DFT results

With r²SCAN, we obtain for hexagonal MnTl3Zr5 (P63/mcm, no. 193) an E_f of -0.11 eV per atom. Calculations on tetragonal Ga3Ni4Ru2Ta3 (I4/mmm, no. 139) with r²SCAN yield an E_f of -0.43 eV per atom. Measurements on MgSe (phase not stated) find a formation enthalpy of -272.9 kJ/mol. Calculations on tetragonal MgSe (magnesium selenide) (P42/mnm, no. 136) with r2SCANh yield an E_f of -1.48 eV per atom. With r2SCAN+rVV10, we obtain for monoclinic CoI4Rb2 (P21/m, no. 11) an E_f of -1.12 eV per atom. Calculations on tetragonal CrF6Fe (P42nm, no. 102) with r2SCAN+rVV10 yield an E_f of -2.85 eV per atom. In experiments on Li2ZrO3 (C2/c), the formation enthalpy is -1762 kJ/mol (298 K, Kubaschewski's thermochemical tables). Calculations on monoclinic Li2ZrO3 (C2/c) with r2SCANh yield an E_f of -2.98 eV per atom. With r2SCAN+U, we obtain for monoclinic Li2O8SnV3 (Cc, no. 9) an E_f of -2.38 eV per atom. With r²SCAN, we obtain for RbFe2O4 (I-4) an E_f of -1.59 eV per atom. With GGA-PBE, we obtain for tetragonal CsF5Tl4 (I4/m, no. 87) an E_f of -1.88 eV per atom. Calculations on orthorhombic B5Mn3W2 (Amm2, no. 38) with r²SCAN yield an E_f of -0.43 eV per atom. With r²SCAN, we obtain for KTcO(PO4) (C2/c) an E_f of -2.12 eV per atom. Experimentally, LiClO4 (Pnma) has a formation enthalpy of -92 kcal/mol, or -0.665 eV/atom. Calculations on LiClO4 (Cmcm) with r²SCAN yield an E_f of -0.64 eV per atom. Calculations on tetragonal Cs2F6KMn (I4/mmm, no. 139) with r2SCAN+rVV10 yield an E_f of -3.09 eV per atom. Calculations on FeVWO7 (P-1) with r2SCAN+U yield an E_f of -2.08 eV per atom. Calculations on monoclinic Mn2O4Sr (P21/c, no. 14) with r2SCAN+U+rVV10 yield an E_f of -2.40 eV per atom. Calculations on orthorhombic Cd2O4Re (Imm2, no. 44) with r²SCAN yield an E_f of -1.34 eV per atom. Calculations on hexagonal AlCaMg2N3 (P63/mmc, no. 194) with r²SCAN yield an E_f of -1.03 eV per atom. With r²SCAN, we obtain for Th3GeO4 (P-3m1) an E_f of -3.06 eV per atom. Measurements on Co2S3 (phase not stated) find a formation enthalpy of -51 kcal/mol (298 K). With GGA-PBE, we obtain for rhombohedral Co2S3 (cobalt(III) sulfide) (R-3c, no. 167) an E_f of -0.43 eV per atom. Calculations on ScIrAs (Pnma) with r²SCAN yield an E_f of -1.06 eV per atom. Experimentally, CsICl2 (R-3m) has a formation enthalpy of -511 kJ/mol (powder, reaction calorimetry with aqueous silver nitrate). Calculations on orthorhombic CsICl2 (cesium dichloroiodide) (Pnnm, no. 58) with r2SCAN+rVV10 yield an E_f of -1.36 eV per atom. Calculations on KLiCd3S4 (R3m) with HSEsol yield an E_f of -0.98 eV per atom. With r²SCAN, we obtain for hexagonal BaHg6La2 (P6/mmm, no. 191) an E_f of -0.56 eV per atom. Calculations on monoclinic Mn2NiO6Y (Pc, no. 7) with r²SCAN yield an E_f of -2.30 eV per atom.